compound & symmetry & lab value & method & remark & result \\
\hline
CuBaSF & #129 & a = 4.123, c = 9.033 Å & r²SCAN & - & lattice constant a 4.108 Å; lattice constant c 9.106 Å \\
cubic ZrBaO3 & - & highest zone-centre phonon = 516 cm⁻¹ (cubic perovskite, single crystal, infrared reflectivity with Kramers-Kronig analysis) & revTPSS & without LO-TO splitting & highest zone-center phonon frequency 503 cm-1 \\
CuBaTeF & #129 & band gap = 2.3 eV (P4/nmm, 298 K, bulk) & BLYP & - & calculated band gap 1.15 eV \\
V3BiPb3O12 & #9 & - & HSE06 & - & formation energy -1.96 eV/atom \\